First-principles data

- GePdRu in P6_3/mmc, No. 194: MACE-MPA-0 (machine-learned potential) elastic stiffness c11 271.7 GPa, elastic stiffness c12 283.1 GPa, elastic stiffness c13 177.2 GPa, elastic stiffness c33 367.3 GPa, elastic stiffness c44 51.01 GPa
- CrP4Rb7 in Pmn2_1, No. 31: PBE a-axis lattice constant 10.51 angstrom, unit cell dimension b 9.473 angstrom, c 8.506 angstrom
- ordered AlP0.25Sb0.75 in Pmm2, No. 25, +2% biaxial strain parallel to (001), zero out-of-plane strain: MACE-MPA-0+D3(BJ) (machine-learned potential) (remark: without LO-TO splitting) highest-frequency Γ mode without LO–TO splitting 364 cm-1
- arsenic, sheet: PBE average distance from each atom to its closest neighbor 2.494 angstrom, thickness t measured between outermost atomic centres 2.400 angstrom, a-axis lattice constant 3.684 angstrom, unit cell dimension b 4.761 angstrom, mean bond length between the As site and its 3 nearest neighbours 2.503 angstrom
- rock-salt cadmium telluride in Fm-3m, No. 225: PBE+D3(BJ) mean atomic volume 27.4 A^3/atom [measured: CdTe (F-43m): volume = 34.01 Å³/atom (diffraction)]
- ordered NaTa0.5Nb0.5O3 in P4/mmm, No. 123: PBEsol lowest optical phonon frequency at Γ (imaginary shown as negative) -152.0 cm-1, mean clamped-ion dielectric constant 5.719, mean long-wavelength refractive index 2.392, double refraction (ne − no) -0.006
- C2NbSi in P3m1, No. 156: PBEsol heat of formation 0.03 eV/atom
- O4SnTi in Pnc2, No. 30: revPBE (remark: doubtful: it includes the strain energy of another functional's geometry) heat of formation -2.12 eV/atom
- S4SnTi in Imma, No. 74: PBE lowest optical phonon frequency at Γ (imaginary shown as negative) -138.3 cm-1
- Hf4ZrCN4 in R3m: SevenNet-l3i5 (machine-learned potential) elastic stiffness c44 148.0 GPa, Poisson's ratio (Voigt–Reuss–Hill average) 0.285, vL (polycrystal) 5.979 km/s, vt (polycrystal) 3.276 km/s, θD from the mean sound velocity 475.3 K
- Cs2F6MnTl in Fm-3m, No. 225: PBE calculated density 5.234 g/cm3, average distance from each atom to its closest neighbor 2.312 angstrom, a-axis lattice constant 9.326 angstrom, mean bond length between the Mn site and its 6 nearest neighbours 1.970 angstrom
- Pb3S2Se in P-3m1, No. 164: PBEsol heat of formation -0.55 eV/atom